Calculated properties

Formula, Symmetry, Case, Functional, Remark, Result, lab value
KOsOBr4, C2/m, -, MS-PBEl, -, calculated band gap 0.00 eV, -
RuAl2, #139, uniaxially strained by +2% along [110], AM05, -, volume 13.8 Å³/atom, -
Nb2Sn3SSe9, #156, +3% isotropic strain within the (0001) plane, r2SCAN+rVV10, -, lattice constant a 3.801 Å; lattice constant c 30.23 Å; density 5.641 g/cm³; mean distance to the nearest neighbour 2.679 Å; shortest distance from Nb to its first shell of neighbours 2.664 Å; longest distance from Nb to its first shell of neighbours 2.665 Å, -
MgZn2SSe2, #44, -, SCAN+rVV10, doubtful: it includes the strain energy of another functional's geometry, formation energy -1.04 eV/atom, -
Sr2Ni4GeP3, #38, -, DFT-r2SCAN, -, density 5.642 g/cm³; mean distance to the nearest neighbour 2.432 Å; lattice constant a 5.582 Å; lattice constant b 5.740 Å; lattice constant c 10.57 Å; mean distance from the Ni site to its 4 nearest neighbours 2.264 Å, -
CuPdSn6, #148, -, DFT-r2SCAN, without LO-TO splitting, highest zone-center phonon 194 cm-1, -
Mg2Ta2O7, #12, -, DFT-r2SCAN, -, lowest optical phonon at the zone centre (negative if imaginary) 15.46 cm⁻¹, -
α-Bi2Se3, -, "uniaxial [1-100] strain of +3%, laterally clamped", HSE06+D3, -, "calculated smallest direct gap 0.907 eV; energy relative to the unstrained cell 6.651 meV/atom; uniaxial stress, positive in tension 2.331 GPa", "unstrained Bi2Se3 (tetradymite, R-3m): band gap = 0.27 eV (298 K)"
TiCrP, P-62m, +0.8% biaxial strain in the (0001) plane, DFT-r2SCAN, -, volume 12.8 Å³/atom, unstrained TiCrP (P-62m): volume = 12.96 Å³/atom (diffraction)
FePt3Ni8, #10, +3% isotropic strain within the (100) plane, BEEF-vdW, -, magnetic moment 0.76 μB/atom, -
Ag3AsSe4, #215, -, DFT-PBEsol, -, volume 25.3 Å³/atom, -
Ti, #225, -, CHGNet 0.3.0 (machine-learned potential), -, volume 17.4 Å³/atom, Ti (P63/mmc): volume = 17.64 Å³/atom (diffraction)